Computed values

AlBN2 (space group P3m1), (11-20) face, 8.6 Å thin film / LAK / CBM depth below vacuum: 2.3 eV
NaS2 (space group I-42d) / DFT-PBE / lattice parameter along the a axis: 9.687 Å / lattice constant c: 11.94 Å / density: 2.066 g/cm3 / mean distance to the closest neighbouring atom: 2.349 Å / min. internuclear distance: 2.076 Å [measured: a = 9.597, c = 11.789 Å (diffraction), density 2.08 g/cm³]
cementite-type PPd3, (010) face, 7.4 Å thin film / DFT (r2SCAN) (remark: doubtful: it includes the strain energy of another functional's geometry) / surface energy per unit area: 1.3 J/m^2
ordered GaSe0.5S0.5, neutral antisite S on the Se sublattice (SSe) in a sheet, supercell size: 48 atoms / hybrid DFT (HSE06) / valence band maximum below the vacuum level: 6.0 eV
B4W (space group Immm), Si at the B position (SiB), biaxial ε∥ = +1.5% on (001), doping level 1/32 / DFT-PBEsol / lattice parameter along the a axis: 3.002 Å / lattice constant b: 5.026 Å / lattice constant c: 5.795 Å / mean distance between the dopant and its 4 nearest neighbours: 2.073 Å / per-atom volume change ΔV/V0: 0.722 %
SrMgO4 (space group P21/c) / SevenNet-0 (machine-learned potential) / arithmetic mean of the Voigt and Reuss shear moduli: 22.56 GPa / E_Hill: 61.41 GPa / Γ-point frequency of the computational cell's topmost phonon branch: 897.8 cm-1 / isotropic Poisson ratio (VRH): 0.361 / isotropic aggregate VP: 5.136 km/s / polycrystalline transverse sound velocity: 2.394 km/s
ordered Mg0.5Zn0.5O (space group R-3m), (11-20) face, 6.0 Å thin film / DFT-PBEsol / surface energy per unit area: 1.9 J/m^2
ordered WSe0.25Te1.75 (space group Pm) / rVV10 / lattice parameter along the a axis: 6.173 Å / lattice constant b: 3.565 Å / lattice constant c: 14.18 Å / cell angle beta (conventional cell): 90.03 °
InLuO3 (space group R-3), (10-11) face, 9.2 Å thin film / RPBE / valence band maximum below the vacuum level: 5.0 eV
Sb2SeTe2 (space group R3m), sheet, thickness of 2 layers / r2SCAN+D4 (remark: doubtful) / valence band maximum below the vacuum level: 5.4 eV
B2InSb3 (space group Imm2), (100) face, 5.9 Å thin film / DFT-PBE / surface energy per unit area: 0.5 J/m^2
ordered AlP0.25As0.75 (space group Cm), (010) face, 4.0 Å thin film / PBE0@PBE / theoretical smallest direct gap: 3.665 eV
Ca2HN (space group P-3m1), C at the N position (CN), 1 of 9 replaced / RPBE+D3 / net magnetic moment of the simulation cell (spin only): 0.998 Bohr magnetons / max. atomic spin moment ms: 0.321 Bohr magnetons
WC-type NbN (space group P-6m2), (11-20) surface, 4.4 Å film / PBE+SOC / density of states within about 0.2 eV of the Fermi energy: 0.776 states/eV per atom
MoS4Ti (space group P-6m2), neutral antisite Mo on the Ti sublattice (MoTi), 24-atom supercell, referenced to the pure elements / revPBE (remark: doubtful: it includes the strain energy of another functional's geometry) / ΔEf: 1.3 eV
hercynite (Al2FeO4), neutral vacancy on the O sublattice (VO), 28-atom supercell, referenced to the pure elements / DFT-PBEsol / ΔEf: 5.9 eV
Ag2In3 (space group P-3m1), (0001) face, 17.5 Å thin film / DFT (LDA) (remark: doubtful) / density of states within about 0.2 eV of the Fermi energy: 0.326 states/eV per atom
AlLa2O6Sc (space group R-3) / MACE-MPA-0+D3(BJ) (machine-learned potential) / bulk modulus K: 182 GPa
ordered SrBr1.5I0.5 (space group P-6m2) / PET-OMAD-S (machine-learned potential) / volume: 48 Å³ per atom
BC5Hf3Ta3 (space group P1) / DFT-PBEsol / density of states within about 0.4 eV of the Fermi energy: 0.268 states/eV per atom
GeSSe (space group Cc) / DFT-PBEsol / arithmetic mean of the Voigt and Reuss shear moduli: 12.67 GPa / E_Hill: 31.25 GPa
Al4AsSb3 (space group Amm2) / PBE0 / theoretical electronic band gap: 1.9 eV
NbSi4TiW2 (space group Pmm2), neutral antisite Ti on the W sublattice (TiW) (next to 4 Nb, 6 Si and 2 W), supercell size: 32 atoms / DFT-PBEsol / density of states within about 0.4 eV of the Fermi energy: 0.452 states/eV per atom
TiSnS2Se2 (space group Pm), sheet, 4 layers / optB88-vdW (remark: doubtful: it includes the strain energy of another functional's geometry) / cleavage energy: 0.3 J/m^2
MgHg2N2 (space group P-3m1) / DFT (r2SCAN) / lattice parameter along the a axis: 3.394 Å / lattice constant c: 7.125 Å
Zn5S2Se3 (space group I-4m2), (100) surface, 6.0 Å film / PBE+D4 / theoretical electronic band gap: 2.0 eV [measured: ZnS0.4Se0.6 (alloy, F-43m): band gap 2.83 eV (film, optical transmittance)]
Hf4ZrN5 (space group Immm), (010) surface, 6.8 Å film / DFT-PBE / mean distance to the closest neighbouring atom: 2.208 Å / slab thickness d between the centres of the outermost atoms: 4.815 Å / min. internuclear distance: 2.137 Å
NbMo3S7Se (space group P3m1), neutral Nb-on-Mo antisite (site 2 of 3), 36-atom cell, from the pure elements / PBE+D3(BJ) / ΔEf: -0.5 eV
Al2Ga2In4S3Se5 (space group Pm) / DFT (LDA) / ΔHf: -0.6 eV per atom
rutile-type O2Si, neutral vacancy on the O sublattice (VO), supercell size: 24 atoms / DFT (LDA) / mean radial displacement of the defect's first coordination shell (positive outward): -0.053 Å / maximum host-atom displacement Δr_max: 0.077 Å
3R-NbS2 (space group R3m), sheet, 1 layer / optB88-vdW / ΔHf: -1.1 eV per atom
H2Pd2Th (space group P6/mmm) / DFT (r2SCAN) / volume: 14 Å³ per atom